Computed values

According to r2SCAN, Al3As4Ga3P2 [P3m1, No. 156] has a lattice parameter along the a axis of 3.951 angstrom, a unit cell dimension c of 19.53 angstrom, a ρ of 4.100 g/cm³ and an average nearest-neighbor distance of 2.411 angstrom.
At the r2SCAN level, AlIn2N3 [P3m1, No. 156] (5 GPa) shows a lattice parameter along the a axis of 3.344 angstrom, a unit cell dimension c of 8.319 angstrom, a ρ of 6.155 g/cm³, an average nearest-neighbor distance of 1.999 angstrom, a shortest Al nearest-neighbour distance of 1.841 angstrom and a longest Al bond length in the first coordination shell of 2.002 angstrom.
According to HSE06, CdLiNaO2 [C2/m, No. 12] has a lattice parameter along the a axis of 11.57 angstrom, a b-axis length of 3.395 angstrom, a unit cell dimension c of 6.705 angstrom, a ρ of 4.441 g/cm³, an average nearest-neighbor distance of 2.055 angstrom and a conventional-cell β of 98.25 degrees.
According to r²SCAN+rVV10, AlBN2 [Pm, No. 6] has a lattice parameter along the a axis of 3.127 angstrom, a b-axis length of 2.780 angstrom, a unit cell dimension c of 4.435 angstrom, a ρ of 2.898 g/cm³, an average nearest-neighbor distance of 1.528 angstrom and a conventional-cell β of 102.0 degrees.
According to r2SCAN, AlCuRh2 [Fm-3m, No. 225] has a lattice parameter along the a axis of 5.919 angstrom, a ρ of 9.493 g/cm³ and an average nearest-neighbor distance of 2.563 angstrom.
At the PBEsol level, BaSWO6 [P3] shows a lattice parameter along the a axis of 5.393 angstrom, a unit cell dimension c of 5.512 angstrom, a ρ of 5.373 g/cm³ and an average nearest-neighbor distance of 1.766 angstrom.
At the r2SCAN level, TaVAl [Imma] shows a lattice parameter along the a axis of 4.972 angstrom, a b-axis length of 5.077 angstrom, a unit cell dimension c of 7.311 angstrom, a ρ of 9.319 g/cm³ and an average nearest-neighbor distance of 2.654 angstrom.
At the r²SCAN+rVV10 level, palladium selenite [P2_1/m, No. 11] shows a lattice parameter along the a axis of 3.870 angstrom, a b-axis length of 6.384 angstrom, a unit cell dimension c of 6.113 angstrom, a ρ of 5.165 g/cm³, an average nearest-neighbor distance of 1.781 angstrom and a conventional-cell β of 96.41 degrees. In experiments on it, a = 3.888, b = 6.417, c = 6.105 Å (single crystal, 193 K, single-crystal X-ray diffraction, on the paper's own axes).
According to r2SCAN, strontium orthogermanate [P2_1/m, No. 11] (2 GPa) has a lattice parameter along the a axis of 5.671 angstrom, a b-axis length of 5.756 angstrom, a unit cell dimension c of 6.934 angstrom, a ρ of 4.858 g/cm³, an average nearest-neighbor distance of 1.957 angstrom and a shortest O nearest-neighbour distance of 1.750 angstrom.
At the PBEsol level, AgIrMo5Ti [Pmm2, No. 25] shows a lattice parameter along the a axis of 4.964 angstrom, a b-axis length of 4.988 angstrom, a unit cell dimension c of 4.947 angstrom, a ρ of 11.22 g/cm³ and an average nearest-neighbor distance of 2.505 angstrom.
According to HSE06, Ag3As2O8Sc [C2/m, No. 12] has a lattice parameter along the a axis of 9.086 angstrom, a b-axis length of 5.770 angstrom, a unit cell dimension c of 7.261 angstrom, a ρ of 5.655 g/cm³, an average nearest-neighbor distance of 1.837 angstrom and a conventional-cell β of 94.25 degrees.
At the r2SCAN level, Fe2Ti3Zn [P4/mmm, No. 123] (2.5 GPa) shows a lattice parameter along the a axis of 2.951 angstrom, a unit cell dimension c of 9.173 angstrom, a ρ of 6.667 g/cm³, an average nearest-neighbor distance of 2.560 angstrom, a shortest Ti nearest-neighbour distance of 2.532 angstrom and a longest Ti bond length in the first coordination shell of 2.951 angstrom.
According to r2SCAN, Cs2F2H4K3Na [C2, No. 5] (+1% biaxial strain parallel to (001)) has a lattice parameter along the a axis of 6.600 angstrom, a b-axis length of 13.64 angstrom, a unit cell dimension c of 6.480 angstrom, a ρ of 2.625 g/cm³, an average nearest-neighbor distance of 2.567 angstrom and a shortest Na nearest-neighbour distance of 2.296 angstrom.
According to r2SCAN, Ga4NP3 [P-4m2, No. 115] has a lattice parameter along the a axis of 3.704 angstrom, a unit cell dimension c of 10.34 angstrom, a ρ of 4.518 g/cm³ and an average nearest-neighbor distance of 2.234 angstrom.
According to r2SCAN, Al2Ru3TaTi4 [P4mm, No. 99] has a lattice parameter along the a axis of 3.048 angstrom, a unit cell dimension c of 16.45 angstrom, a ρ of 7.930 g/cm³ and an average nearest-neighbor distance of 2.667 angstrom.
According to r2SCAN, InLuScZn [I4/mmm, No. 139] (-1.5% biaxial strain parallel to (110)) has a lattice parameter along the a axis of 4.930 angstrom, a unit cell dimension c of 13.97 angstrom, a ρ of 7.831 g/cm³, an average nearest-neighbor distance of 2.974 angstrom, a shortest In nearest-neighbour distance of 3.082 angstrom and a longest In bond length in the first coordination shell of 3.544 angstrom.
According to r2SCAN, rocksalt zirconium carbide has a lattice parameter along the a axis of 4.711 angstrom, a ρ of 6.557 g/cm³ and an average nearest-neighbor distance of 2.356 angstrom. Experiment gives ZrC (Fm-3m) a = 4.7 Å and a density of 6.7 g/cm³ (theoretical density).
At the HSE06 level, Al2In2PAsSb2 [Cm] (-0.5% uniaxial strain along [100]) shows a lattice parameter along the a axis of 14.21 angstrom, a b-axis length of 4.280 angstrom, a unit cell dimension c of 7.441 angstrom, a ρ of 4.716 g/cm³, an average nearest-neighbor distance of 2.539 angstrom and a shortest In nearest-neighbour distance of 2.553 angstrom.
At the r2SCAN level, AlSiCN [P3m1] (+1.2% biaxial strain in the (0001) plane) shows a lattice parameter along the a axis of 3.128 angstrom, a unit cell dimension c of 5.001 angstrom, a ρ of 3.178 g/cm³, an average nearest-neighbor distance of 1.855 angstrom, a shortest C nearest-neighbour distance of 1.888 angstrom and a longest C bond length in the first coordination shell of 2.008 angstrom.
At the r2SCAN level, IrO4Pd [Cmmm, No. 65] (+1.5% biaxial strain parallel to (001)) shows a lattice parameter along the a axis of 6.455 angstrom, a b-axis length of 6.471 angstrom, a unit cell dimension c of 3.150 angstrom, a ρ of 9.153 g/cm³, an average nearest-neighbor distance of 1.962 angstrom and a shortest Pd nearest-neighbour distance of 2.013 angstrom.
At the PBEsol level, Sb2SnSrZn [Cmc2_1, No. 36] (remark: doubtful: the k-mesh, or the interpolation on it, may be too coarse) shows a lattice parameter along the a axis of 4.846 angstrom, a b-axis length of 16.61 angstrom and a unit cell dimension c of 6.977 angstrom.
At the r2SCAN level, ordered MgSe0.75Te0.25 [Cm, No. 8] (under uniaxial strain of +0.5% in the [010] direction) shows a lattice parameter along the a axis of 15.78 angstrom, a b-axis length of 4.336 angstrom, a unit cell dimension c of 7.439 angstrom, a ρ of 3.412 g/cm³, an average nearest-neighbor distance of 2.604 angstrom and a shortest Mg nearest-neighbour distance of 2.568 angstrom.
At the r2SCAN level, As2NaO7Sc [C2, No. 5] shows a lattice parameter along the a axis of 6.960 angstrom, a b-axis length of 8.740 angstrom, a unit cell dimension c of 4.827 angstrom, a ρ of 3.813 g/cm³, an average nearest-neighbor distance of 1.766 angstrom and a conventional-cell β of 102.0 degrees. When it is measured, a = 6.959, b = 8.712, c = 4.817 Å (single crystal, 293 K, single-crystal X-ray diffraction, on the paper's own axes).
At the r2SCAN level, Ge8Si3Sn [Pmm2, No. 25] shows a lattice parameter along the a axis of 4.014 angstrom, a b-axis length of 4.017 angstrom, a unit cell dimension c of 17.09 angstrom, a ρ of 4.724 g/cm³ and an average nearest-neighbor distance of 2.442 angstrom.